Calculated properties

With GGA-PBE, we obtain for V$_{5}$B$_{2}$C$_{2}$ (#194) a lattice parameter a of 3.079 Å and a lattice constant c of 22.17 Å.
With rVV10, we obtain for C$_{48}$H$_{26}$N$_{20}$ (#2) a lattice parameter a of 6.777 Å, a lattice constant b of 10.64 Å, a lattice constant c of 14.20 Å, a ρ of 1.474 g/cm^3, an average nearest-neighbour interatomic distance of 1.163 Å and a shortest N–neighbor distance in the first coordination shell of 1.031 Å. Experimentally, C48H26N20 (P-1) has a = 6.886, b = 10.615, c = 14.45 Å (single crystal, 200 K, single-crystal X-ray diffraction, on the paper's own axes).
With r²SCAN, we obtain for intermetallic Ru$_{2}$PtAl$_{3}$ (#123) (at 5 GPa) a lattice parameter a of 2.997 Å, a lattice constant c of 8.850 Å, a ρ of 9.990 g/cm^3, an average nearest-neighbour interatomic distance of 2.548 Å, a shortest Ru–neighbor distance in the first coordination shell of 2.514 Å and a longest Ru bond length in the first coordination shell of 2.583 Å.
Calculations on hexagonal nickel nitride with r²SCAN yield a lattice parameter a of 4.580 Å, a lattice constant c of 4.245 Å, a ρ of 8.187 g/cm^3, an average nearest-neighbour interatomic distance of 1.869 Å, a shortest Ni–neighbor distance in the first coordination shell of 1.869 Å and a longest Ni bond length in the first coordination shell of 1.869 Å. Experiment gives Ni3N (P6322) a = 4.594, c = 4.325 Å (powder X-ray diffraction). Experiment gives Ni3N (hexagonal, P6322) a density of 7.66 g/cm³.
With r²SCAN, we obtain for hafnium tantalum vanadium carbide (HfTa$_{2}$VC$_{3}$) (#160) a lattice parameter a of 3.130 Å, a lattice constant c of 30.03 Å, a ρ of 12.27 g/cm^3 and an average nearest-neighbour interatomic distance of 2.171 Å.
Calculations on TaYN$_{2}$O (#99) (at 2.5 GPa) with HSE yield a lattice parameter a of 3.952 Å, a lattice constant c of 4.225 Å, a ρ of 7.900 g/cm^3, an average nearest-neighbour interatomic distance of 2.016 Å, a shortest O–neighbor distance in the first coordination shell of 1.863 Å and a longest O bond length in the first coordination shell of 1.863 Å.
Calculations on indium tin chromium chloride (InSnCrCl$_{6}$) (#143) with r²SCAN+rVV10 yield a lattice parameter a of 6.743 Å, a lattice constant c of 5.635 Å, a ρ of 3.729 g/cm^3, an average nearest-neighbour interatomic distance of 2.474 Å, a shortest Sn–neighbor distance in the first coordination shell of 2.702 Å and a longest Sn bond length in the first coordination shell of 3.129 Å.
Calculations on Y3Ir (Cmcm) (at 8 GPa) with r²SCAN yield a lattice parameter a of 3.829 Å, a lattice constant b of 11.58 Å, a lattice constant c of 8.771 Å, a ρ of 7.839 g/cm^3, an average nearest-neighbour interatomic distance of 2.832 Å and a shortest Y–neighbor distance in the first coordination shell of 2.822 Å.
With r²SCAN, we obtain for magnesium indium phosphide (MgIn$_{2}$P$_{2}$) (#194) a lattice parameter a of 3.932 Å, a lattice constant c of 17.01 Å, a ρ of 4.607 g/cm^3 and an average nearest-neighbour interatomic distance of 2.635 Å.
With r²SCAN, we obtain for InB6N4As3 (Imm2) (-0.8% biaxial strain in the (010) plane) a lattice parameter a of 3.020 Å, a lattice constant b of 3.062 Å, a lattice constant c of 30.79 Å, a ρ of 5.372 g/cm^3, an average nearest-neighbour interatomic distance of 1.817 Å and a shortest In–neighbor distance in the first coordination shell of 2.123 Å.
With r²SCAN+rVV10, we obtain for MnC18N5H16O4 (P-1, triclinic) a lattice parameter a of 6.195 Å, a lattice constant b of 6.487 Å, a lattice constant c of 11.76 Å, a ρ of 1.700 g/cm^3, an average nearest-neighbour interatomic distance of 1.175 Å and a shortest O–neighbor distance in the first coordination shell of 1.309 Å.
With GGA-PBEsol, we obtain for intermetallic Ru$_{5}$Co$_{2}$ (#12) (spins parallel) a lattice parameter a of 4.563 Å, a lattice constant b of 2.634 Å, a lattice constant c of 14.83 Å, a ρ of 11.67 g/cm^3 and an average nearest-neighbour interatomic distance of 2.558 Å.